Computed values

DFT-LDA run on TiCrSe3 (R3c) finished: DOS within ~0.2 eV of E_F = 0.634 states/eV per atom, spin polarization ratio near the Fermi energy = -34.13 %, maximum site-projected spin moment = 2.410 Bohr magnetons
MACE-MPA-0 (machine-learned potential) run on cubic perovskite KBiO3 finished: lowest ω_opt(Γ) (< 0 if imaginary) = 59.33 cm^-1
MEAM (force field) run on Fe2Co3Ni3 (P-4m2), -2.4% biaxial strain in the (001) plane, other dimensions held finished: ΔE vs. the undeformed cell = 19.41 meV/atom, average in-plane normal stress (+ tensile, − compressive) = -12.21 GPa
PET-OMAD-S (machine-learned potential) run on ordered Hf0.5Ti1.5N (Pmn2_1), -1.2% biaxial strain in the (001) plane finished: ΔE vs. the undeformed cell = 4.686 meV/atom, average in-plane normal stress (+ tensile, − compressive) = -2.786 GPa
r2SCAN meta-GGA run on ordered Ta0.5Nb0.5P (Imm2), -1.6% biaxial strain in the (001) plane finished: calculated band gap = 0.00 eV
DFT (PBEsol) run on CaPbSn2O6 (Pmm2), on the lattice of CaPbZr2O6 (remark: doubtful) finished: directional harmonic mean hole mass ⟨1/m_h*⟩⁻¹ = 2.153 m_0
r2SCAN meta-GGA run on B2 SnSb finished: DOS within ~0.2 eV of E_F = 0.562 states/eV per atom, mean magnitude of the group velocity on the Fermi surface = 13.18 10⁵ m/s
MACE-MPA-0 (machine-learned potential) run on Pd2Ni6GeSi7 (Pm), -0.75% uniaxial strain along [010] finished: ΔE vs. the undeformed cell = 0.142 meV/atom, longitudinal stress in uniaxial tension (+) or compression (−) = -0.460 GPa
DFT (PBEsol) run on Cs2WTlF6 (Fm-3m) finished: V/N = 20.5 Å^3/atom
DFT (PBEsol) run on ReFeAs (P-62m), at 2.5 GPa finished: magnetic moment = 0.09 μB per atom
BLYP run on YZnGaO4 (R3m), -1.6% biaxial strain in the (10-10) plane (remark: doubtful) finished: directional harmonic mean hole mass ⟨1/m_h*⟩⁻¹ = 1.637 m_0
DFT (PBE) run on SnSi4C5 (R3m) finished: calculated minimum vertical band gap = 2.773 eV
DFT (PBE) run on ordered In1.5Ga0.5S3 (R3) finished: bulk modulus B_0 = 73 GPa
DFT (PBEsol) run on paraelectric LiTaO3 finished: ρ_calc = 7.392 g/cc, ⟨d_NN⟩ = 1.971 angstrom, a-axis length = 5.183 angstrom, c-axis lattice parameter = 13.66 angstrom, average nearest-neighbor distance at the 6-coordinate Ta site = 1.981 angstrom [observed: a = 5.22, c = 13.763 Å (trigonal); LiTaO3 (R3c): density 7450 kg/m³, or 7.45 g/cm³ (single crystal, trigonal 3m)]
AM05 run on ordered AlSb0.25P0.75 (P-43m), -1% uniaxial strain along [001] finished: ΔE vs. the undeformed cell = 0.533 meV/atom, longitudinal stress in uniaxial tension (+) or compression (−) = -0.730 GPa
DFT-LDA run on MgZnO2 (R-3m) finished: relative energy vs. the Cm polymorph = -7.59 meV/atom
DFT (PBEsol) run on ZrTa3AlC5 (R3m), -2.25% uniaxial strain along [0001] finished: DOS within ~0.2 eV of E_F = 0.226 states/eV per atom
HSE06@PBE run on YGaAl2O6 (Cm) finished: calculated band gap = 5.03 eV
DFT (PBE) run on tausonite (SrTiO3), +1% uniaxial strain along [111] (remark: doubtful: it includes the strain energy of another functional's geometry) finished: ΔE vs. the undeformed cell = -3.284 meV/atom
optB88-vdW run on cubic Mg2Ge, on the lattice of Mg2Si finished: shear modulus (VRH average) = 45.22 GPa, Hill Young's modulus E_H = 106.0 GPa, elastic stiffness constant C11 = 115.2 GPa, elastic stiffness constant C12 = 23.04 GPa, elastic stiffness constant C44 = 44.66 GPa [observed: unstrained Mg2Ge (Fm-3m): shear modulus 46.9 GPa (single crystal, isotropic average of measured single-crystal elastic constants), C11 118 GPa (single crystal, 298 K, adiabatic), C12 23 GPa (sound velocities), C44 47 GPa (single crystal, 298 K, adiabatic)]
MACE-MPA-0 (machine-learned potential) run on alpha-AgSbS2 (C2/c), +1.5% uniaxial strain along [001], other dimensions held finished: ΔE vs. the undeformed cell = 0.738 meV/atom, longitudinal stress in uniaxial tension (+) or compression (−) = 0.624 GPa
DFT (PBE) run on PbGeO2 (Cmc21) finished: ρ_calc = 7.414 g/cc, ⟨d_NN⟩ = 1.990 angstrom, a-axis length = 4.956 angstrom, unit-cell parameter b = 5.132 angstrom, c-axis lattice parameter = 10.98 angstrom, average nearest-neighbor distance at the 5-coordinate Pb site = 2.559 angstrom
DFT (PBEsol) run on PbCuTe2 (P4/mmm) finished: V/N = 26.8 Å^3/atom
MACE-MPA-0 (machine-learned potential) run on Cu5F3Cl2 (R-3m), at 3 GPa (remark: doubtful: it relaxed to a cell whose proportions differ from the given one's by over 8%) finished: V/N = 13.1 Å^3/atom